Computed values

At the r2SCAN level, NbMn2 (space group P63/mmc) shows a formation energy from the elements of -0.06 eV per atom. As measured, it has a formation enthalpy of -45.04 kJ/mol (C14 Laves, MgZn2-type, 298 K, drop isoperibolic calorimetry in Ni bath). At the r2SCAN level, VFe2Co3H3 (space group P31m) shows a crystal density of 7.72 g/cm³, a ΔE vs. competing phases of 197 meV atom⁻¹, an atomization energy per atom of 3.90 eV per atom and a D(E$_{F}$) of 0.31 per eV per atom.